{"compound": "WAl4", "space_group": "Cm", "method": "PBEsol", "formation energy [eV/atom]": -0.1}
{"compound": "ZrSiO₄", "space_group": "I4₁/amd, no. 141", "method": "MS2", "formation energy [eV/atom]": -3.2, "experiment": "formation enthalpy -2033.4 kJ/mol (zircon)"}
{"compound": "SnVRh₂", "space_group": "I4/mmm, no. 139", "method": "optB86b-vdW", "spin moment of V [μB]": 1.08}
{"compound": "rock-salt YN", "system": "with r2SCAN cell and atomic positions", "method": "r²SCAN with independent particles and HSE06's gap, where absorption reaches 1 per μm", "remark": "by direct transitions alone, 0.46 eV above the indirect gap", "computed optical gap [eV]": 1.56, "experiment": "band gap 1.5 eV"}
{"compound": "KSbSe₂", "space_group": "P1̄, no. 2", "method": "SCAN", "volume [Å³/atom]": 31, "experiment": "volume 30.48 Å³/atom (diffraction)"}
{"compound": "fcc Ca", "space_group": "Fm3̄m, no. 225", "method": "OFR2", "longitudinal speed of sound [km/s]": 4.48, "transverse speed of sound [km/s]": 2.47, "Debye temperature [K]": 227, "experiment": "longitudinal speed of sound 4180 m/s, or 4.18 km/s (α (Cu type, fcc)), transverse speed of sound 2210 m/s (α (Cu type, fcc)), Debye temperature 226 K (calorimetric, fit of Debye model to heat capacity)"}
{"compound": "cadmium ferrite (Fe₂CdO₄)", "method": "optB86b-vdW", "lattice constant a [Å]": 8.707, "experiment": "a = 8.705 Å (spinel)"}
{"compound": "MgCu2-type Fe₂Zr", "method": "r²SCAN+rVV10", "isotropic shear modulus [GPa]": 87.2, "isotropic Young's modulus [GPa]": 216, "isotropic Poisson's ratio": 0.240, "elastic constant C11 [GPa]": 237, "elastic constant C12 [GPa]": 89.2, "elastic constant C13 [GPa]": 89.2, "experiment": "shear modulus 75.6 GPa (longitudinal and transverse sound velocities), Young's modulus 186 GPa (polycrystal, sound velocities), Poisson's ratio 0.26 (polycrystal, derived from the sound-velocity E and G of Okada et al.)"}
{"compound": "wulfenite (PbMoO4)", "space_group": "I41/a", "method": "BLYP", "formation energy [eV/atom]": -2.0, "experiment": "formation enthalpy -1051.9 kJ/mol (wulfenite, 298.15 K)"}
{"compound": "delafossite LaCuO2", "space_group": "R-3m", "method": "revPBE", "highest phonon at Γ with LO-TO splitting [cm⁻¹]": 648}
{"compound": "BiAgP₂Se₆", "space_group": "R3̄, no. 148", "method": "r²SCAN+D4", "lattice constant a [Å]": 6.673, "lattice constant c [Å]": 40.329, "experiment": "a = 6.644, c = 39.636 Å (powder X-ray diffraction)"}
{"compound": "half-Heusler PdErSb", "method": "PBE+D3", "elastic constant C33 [GPa]": 160, "elastic constant C44 [GPa]": 53.1, "elastic constant C66 [GPa]": 53.1}
{"compound": "C15 Rh₂La", "space_group": "Fd3̄m, no. 227", "method": "PET-OMATPES (a learned potential that was trained on r²SCAN), at its own relaxed structure and not DFT's", "formation energy [eV/atom]": -0.7}
{"compound": "MnBaO₃", "space_group": "P6₃mc, no. 186", "method": "MS2", "formation energy [eV/atom]": -2.5}
{"compound": "spinel Cr₂MgO₄", "method": "r²SCANh", "spin moment of Cr [μB]": 2.44, "experiment": "ordered moment 2.2 μB (spinel, for Cr)"}
{"compound": "TiFe", "space_group": "Pm-3m", "method": "LDA", "spin moment of Ti [μB]": 0.00, "spin moment of Fe [μB]": 0.00}
{"compound": "SnAu₂K₂S₄", "space_group": "P1̄, no. 2", "method": "BEEF-vdW", "lattice constant a [Å]": 7.521, "lattice constant b [Å]": 8.513, "lattice constant c [Å]": 9.510, "cell angle α [degrees]": 71.31, "cell angle β [degrees]": 82.02, "cell angle γ [degrees]": 67.80}
{"compound": "bcc Cr", "method": "vdW-DF-cx", "computed band gap [eV]": 0.0, "experiment": "band gap 0 eV (bcc, a metal, no gap)"}
{"compound": "pyrochlore Ta₂Sn₂O₇", "system": "with r2SCAN cell and atomic positions", "method": "r²SCANh", "computed band gap [eV]": 2.2}
{"compound": "SnFeRh₂", "space_group": "I4/mmm, no. 139", "system": "with r2SCAN cell and atomic positions", "method": "RPA", "cohesive energy [eV per atom]": 5.15}
{"compound": "reedmergnerite (NaSi₃BO₈)", "method": "SCAN", "lattice constant a [Å]": 6.805, "lattice constant b [Å]": 7.168, "lattice constant c [Å]": 7.418, "cell angle α [degrees]": 115.46, "cell angle β [degrees]": 100.65, "cell angle γ [degrees]": 107.05, "experiment": "a = 7.839, b = 12.373, c = 6.807 Å (triclinic feldspar, B ordered in T1o, single crystal, 300 K, C-1 setting, single-crystal X-ray diffraction, on the paper's own axes)"}
{"compound": "CrB-type NbB", "space_group": "Cmcm", "method": "r²SCAN+D4", "lattice constant a [Å]": 3.290, "lattice constant b [Å]": 8.718, "lattice constant c [Å]": 3.162, "experiment": "a = 3.298, b = 8.724, c = 3.166 Å (diffraction, on the paper's own axes)"}
{"compound": "Th3P4-type Hf₃N₄", "method": "HSE06+D3", "volume [Å³/atom]": 10, "experiment": "volume 10.75 Å³/atom (diffraction)"}
{"compound": "NiMn", "space_group": "P4/mmm, no. 123", "method": "BLYP", "lattice constant a [Å]": 2.598, "lattice constant c [Å]": 3.627, "experiment": "a = 2.6, c = 3.55 Å (L1_0, small primitive tetragonal cell)"}